Task: estimate the PBEsol result for triclinic MnAg7 (P-1, triclinic).
Answer: volume 16.4 Å³/atom

Task: estimate the HISS result for the monoclinic Ni5Pt2Co2(001) surface (C2/m, monoclinic) (10.8 Å film).
Answer: magnetic moment 1.11 μB/atom

Task: estimate the HSE06 result for the tetragonal AuPdV(110) surface (I4mm, tetragonal) (3.9 Å film) (remark: doubtful).
Answer: magnetic moment 0.95 μB/atom

Q: What does r2SCAN give for the orthorhombic PtTiSi2(010) surface (Pmn2_1, orthorhombic) (5.6 Å film)?
A: The mean distance to the nearest neighbour is 2.467 Å, the distance between the film's outermost nuclei is 4.402 Å and the shortest distance between two atoms is 2.372 Å.

Task: estimate the r2SCAN result for hexagonal Al3CuTi2 (P6_3/mmc, hexagonal) (remark: doubtful).
Answer: bulk modulus 127 GPa

Task: estimate the PBEsol result for a (010)-oriented surface of monoclinic Sc2Se3 (scandium(III) selenide) (P2_1/m, monoclinic) (5.7 Å film).
Answer: electron affinity 4.27 eV

Q: What does vdW-DF2 give for Sb at the Te position (Sb_{Te}) (site 3 of 3) in orthorhombic MnBa2Te3 (Pnma, orthorhombic) (1 in 24) (remark: not the ground state)?
A: The net spin moment of the cell is 39 μB and the largest spin moment on one atom is 4.105 μB.

Q: What does HSE12s give for DyIr2Si2 (I4/mmm)?
A: The density of states within about 0.4 eV of the Fermi level is 0.241 states/eV per atom, the spin polarisation near the Fermi level is 1.53 % and the largest spin moment on one atom is 5.070 μB.
When it is measured, the ordered moment is 10 μB (for Dy, neutron diffraction and Mössbauer study).